Computed values

Formula, Space group, Case, Theory, Mean atomic volume [Å3/atom], measured
CaMg2Ga2, I4/mmm, -, DFT-HSE06, 23.0, -
CaAuMnSi2, I-4m2, -, MACE-MPA-0 (machine-learned potential), 17.9, -
Ag₂In, Pmmn, -, MACE-MPA-0 (machine-learned potential), 19.7, -
CaN₂Cl₂, C2/m, "(001) biaxial strain, ε = +1.6%", vdW-DF-cx, 26.1, -
Ti₃Ir₂NiInAl₂, Amm2, -, SevenNet-l3i5 (machine-learned potential), 15.3, -
BaSrLa₂Zn₄Si₄, C2/m, -, DFT-r2SCAN, 23.9, -
Li₃Zn, I4/mmm, -, DFT-PBEsol, 15.9, -
Ag₂Al₂TeSe₃, C2, -, DFT-r2SCAN, 26.1, -
AlPGeS, P3m1, -, PET-OMat-S+D3(BJ) (machine-learned potential), 21.0, -
B1 lanthanum antimonide, -, -, DFT-PBEsol, 33.5, volume 33.93 Å³/atom (diffraction)
BaMnCoP₂, I4̄m2, -, DFT-HSE06, 17.6, -
MgBeSnPbP₂As₂, P1, -, HISS+SOC, 23.6, -